According to rev-vdW-DF2, CdP2 (R3m) has a DOS near EF (about ±0.2 eV) of 0.105 states/eV per atom.
At the HISS+SOC level, Ni2AuTe6 (P-31m, no. 162) shows a DOS near EF (about ±0.2 eV) of 0.440 states/eV per atom.
According to r²SCAN, CaPtFeGe2 (I-4m2, no. 119) (lattice fixed to that of CaCuFeGe2) has a DOS near EF (about ±0.2 eV) of 0.377 states/eV per atom.
At the LDA level, CrBiO3 (Pm-3m, no. 221) (lattice fixed to that of TiBiO3) shows a DOS near EF (about ±0.2 eV) of 0.268 states/eV per atom, a spin polarisation in the vicinity of the Fermi level of 67.40 % and a highest spin magnetic moment among all atomic sites of 2.503 Bohr magnetons. Experiment gives unstrained CrBiO3 (C2/c) an ordered moment of 2.55 μB (for Cr, by neutron diffraction).
At the PBEsol level, LaGd5IrSe2 (Amm2) shows a DOS near EF (about ±0.2 eV) of 1.136 states/eV per atom, a spin polarisation in the vicinity of the Fermi level of -26.69 % and a highest spin magnetic moment among all atomic sites of 7.083 Bohr magnetons.
At the SOGGA level, LaNiO3 (Imma, no. 74) shows a DOS near EF (about ±0.2 eV) of 0.368 states/eV per atom.
At the r²SCAN+rVV10 level, Ti2ZrSe5Te (P3m1, no. 156) (+1.5% equibiaxial strain in (0001)) (remark: doubtful: the average over energy may be far from the value at the Fermi level itself, and can even change the other way) shows a DOS near EF (about ±0.2 eV) of 0.214 states/eV per atom.
At the MS-PBEl level, VHf2SSe5 (Cm, no. 8) shows a DOS near EF (about ±0.2 eV) of 0.280 states/eV per atom, a spin polarisation in the vicinity of the Fermi level of 68.28 % and a highest spin magnetic moment among all atomic sites of 1.340 Bohr magnetons.
At the r²SCAN level, Mg2Ni2Ga3 (C2/m) (on the lattice of Mg2Ir2Ga3) shows a DOS near EF (about ±0.2 eV) of 0.330 states/eV per atom.
According to PBEsol, MgCuZn2Se4 (I-42m) (-1% uniaxial strain along [100]) (remark: doubtful: the average over energy may be far from the value at the Fermi level itself, and can even change the other way) has a DOS near EF (about ±0.2 eV) of 0.610 states/eV per atom.
According to PBEsol, Co5AlCu (I4mm, no. 107) has a DOS near EF (about ±0.2 eV) of 1.074 states/eV per atom, a spin polarisation in the vicinity of the Fermi level of -62.78 % and a highest spin magnetic moment among all atomic sites of 1.709 Bohr magnetons.
According to vdW-DF-C09, SnNi3S4 (P-43m) has a DOS near EF (about ±0.2 eV) of 0.897 states/eV per atom, a G_Hill of 31.50 GPa, a Young's modulus (Voigt–Reuss–Hill average) of 82.27 GPa, an elastic constant C11 of 118.6 GPa, an elastic constant C12 of 46.73 GPa and an elastic constant C44 of 28.85 GPa.
According to HSE06, SrAg4Zn (P-6m2, no. 187) (+3% equibiaxial strain in (0001)) has a DOS near EF (about ±0.2 eV) of 0.376 states/eV per atom, an energy difference ΔE with respect to the unstrained lattice of 8.993 meV/atom and an average in-plane stress (σxx + σyy)/2 (tensile > 0) of 1.970 GPa.
At the HSE06 level, Ba2Pt (R-3m, no. 166) shows a DOS near EF (about ±0.2 eV) of 0.389 states/eV per atom and an avg. Fermi velocity vF of 4.956 10⁵ m/s.
At the PBEsol level, NiIr5 (Cmmm, no. 65) (+2% equibiaxial strain in (001)) shows a DOS near EF (about ±0.2 eV) of 1.253 states/eV per atom, an energy difference ΔE with respect to the unstrained lattice of 16.93 meV/atom and an average in-plane stress (σxx + σyy)/2 (tensile > 0) of 9.811 GPa.
At the PBEsol level, VAg3 (I4/mmm, no. 139) (remark: not the ground state) shows a DOS near EF (about ±0.2 eV) of 1.206 states/eV per atom, an avg. Fermi velocity vF of 2.011 10⁵ m/s, a spin polarisation in the vicinity of the Fermi level of 55.95 %, a G_Hill of 41.56 GPa, a Young's modulus (Voigt–Reuss–Hill average) of 111.3 GPa and an elastic constant C11 of 144.8 GPa.
At the PBEsol level, Au2Ag3 (Immm, no. 71) shows a DOS near EF (about ±0.2 eV) of 0.242 states/eV per atom.
At the r²SCAN level, VMoNi8 (P4/m) (+0.8% uniaxial strain along [100]) shows a DOS near EF (about ±0.2 eV) of 1.107 states/eV per atom, an energy difference ΔE with respect to the unstrained lattice of 0.350 meV/atom and a longitudinal stress in uniaxial tension (+) or compression (−) of 1.428 GPa.
At the r²SCAN-L level, TiCu2Al (P63/mmc) (-1.5% biaxial strain in the (0001) plane) shows a DOS near EF (about ±0.2 eV) of 0.477 states/eV per atom, an energy difference ΔE with respect to the unstrained lattice of 6.297 meV/atom and an average in-plane stress (σxx + σyy)/2 (tensile > 0) of -5.130 GPa.
According to PBEsol, Hf4MnCu (P4/mmm) (-0.5% uniaxial strain along [100]) has a DOS near EF (about ±0.2 eV) of 1.280 states/eV per atom, a spin polarisation in the vicinity of the Fermi level of -19.11 %, a highest spin magnetic moment among all atomic sites of 0.344 Bohr magnetons, an energy difference ΔE with respect to the unstrained lattice of 0.224 meV/atom and a longitudinal stress in uniaxial tension (+) or compression (−) of -0.811 GPa.
According to rev-vdW-DF2, TiCo (Pnma, no. 62) has a DOS near EF (about ±0.2 eV) of 0.867 states/eV per atom.
At the LDA level, a freestanding sheet of PdNb2Se6 (lattice fixed to that of PdNb2S6) shows a DOS near EF (about ±0.2 eV) of 0.222 states/eV per atom.
At the PBEsol level, NbMo2Ru3 (P-6m2, no. 187) shows a DOS near EF (about ±0.2 eV) of 0.972 states/eV per atom.
At the HSE06 level, CaMn2As2 (P4/nmm, no. 129) (remark: not the ground state; doubtful) shows a DOS near EF (about ±0.2 eV) of 0.147 states/eV per atom.